| Compound | Symmetry | System | experiment | Method | Remark | Result |
|---|---|---|---|---|---|---|
| hexagonal-diamond Ge | P63/mmc | - | Ge (Fd-3m): volume 22.64 Å³/atom (298 K, diffraction) | PET-OMAD-S (machine-learned potential) | - | V/N 22.8 Å³ per atom |
| Ge5Si | P3m1 | P(Si) defect, 1 in 4 | - | PBE+D3(BJ) | - | computed HOMO-LUMO gap 0.000 eV |
| ZrTiSn2S8 | P3m1 | - | - | DFT (LDA) | doubtful: it includes the strain energy of another functional's geometry | ΔH_f -1.02 eV atom⁻¹ |
| (110)-oriented B2 RhAl surface | - | 4.2 Å film | - | optB86b-vdW | doubtful: it includes the strain energy of another functional's geometry | surface energy per unit area 2.28 J m⁻² |
| Bi2Te3 | R-3m | - | smallest direct gap 0.18 eV | PBE+D3 | - | computed smallest direct gap 0.234 eV |
| Fe3NiO4 | Pm-3m | - | - | PET-OMat-S (machine-learned potential) | - | G_H 39.58 GPa; VRH Young's modulus 109.0 GPa; highest phonon frequency at q = 0 for the cell used in the calculation 430.5 cm⁻¹; mixing enthalpy with respect to Fm-3m FeO and Fm-3m NiO 19.30 meV atom⁻¹; ν_H 0.377; longitudinal sound speed in the polycrystalline material 5.869 km s⁻¹ |
| W2SSe3 | P3m1 | neutral W(Se) defect (site 3 of 3), 24-atom cell, from the pure elements | - | rev-vdW-DF2 | - | formation enthalpy 5.85 eV |
| ε-FeSi | P213 | - | smallest direct gap 0.07 eV (cubic FeSi (B20), single crystal, 7 K, spectroscopic ellipsometry) | HSEsol | doubtful: the step to a band edge, which was taken from another method's bands, may not hold here | computed smallest direct gap 1.342 eV |
| (110)-oriented CuAu-type NiPt surface | - | 5.7 Å film | - | DFT (LDA) | doubtful: it includes the strain energy of another functional's geometry | surface energy per unit area 2.67 J m⁻² |
| (11-20)-oriented NaYF4 surface | R-3m | 7.7 Å film | - | DFT (r2SCAN) | - | CBM depth below vacuum 0.82 eV |
| HfZrTi2S8 | Pm | Ta(Ti) defect (site 1 of 2), 1 in 4 | - | DFT-PBE | doubtful: the moment doesn't fit the electron count, so bands are partly filled on this k-mesh | M_tot per cell 0.845 μ_B; maximum atom-resolved spin moment 0.331 μ_B |
| Pt | - | Mn(Pt) defect, 1 in 27 | - | DFT-PBEsol | - | a-axis lattice constant 3.910 Å; mean dopant–neighbour distance over the 12 closest atoms 2.734 Å; ΔV_atom/V_atom -0.467 % |
| HfZr3Nb4N8 | P-6m2 | - | - | PET-MAD-S 1.6 (machine-learned potential) | - | incompressibility 243 GPa |
| In2BiTe3 | - | (10-10)-oriented film, about 8 Å thick ({211} on the underlying cubic axes), with Sc for the outermost In | - | DFT-PBEsol | doubtful | mean density of states in a window of roughly ±0.2 eV centred on E_F 0.355 states/eV per atom |
| YNi2Si2 | I4/mmm | - | - | LDA (VWN) | - | computed energy band gap 0.00 eV |
| (010)-oriented ZrTiO4 surface | P21/m | 5.8 Å film | - | HSEsol | - | ionization energy 8.63 eV |
| C14 Mg2Y | P63/mmc | (10-10) surface, 5.2 Å film | - | DFT-PBEsol | - | workfunction 3.38 eV |
| magnesite (MgCO3) | R-3c | N substituting for O, 1 in 18 | - | vdW-DF-cx | - | M_tot per cell 1 μ_B; maximum atom-resolved spin moment 0.756 μ_B |
| TaWMoN3 | R3 | neutral Vac(Mo) defect, 24-atom cell | - | DFT (r2SCAN) | - | mean radial shift ⟨Δr⟩ of the defect's first neighbours (negative if inward) 0.065 Å; displacement d_max of the most displaced host atom 0.086 Å |
| (10-10)-oriented L11 NiCu surface | - | 4.3 Å film | - | optB88-vdW | - | workfunction 4.95 eV |
| Al2GaP2As | P3m1 | (11-20) surface, 3.9 Å film | - | DFT (r2SCAN) | - | ionization energy 6.05 eV |
| YSc2GaAlN5 | Cm | - | - | DFT-PBEsol | - | V/N 11.1 Å³ per atom |
| BiAsSeTe2 | R3m | 2D slab, 3 layers | - | optB86b-vdW | doubtful | CBM depth below vacuum 4.82 eV |
| Zr3Te2S | R32 | - | - | DFT-PBEsol | doubtful: it includes the strain energy of another functional's geometry | ΔH_f -1.14 eV atom⁻¹ |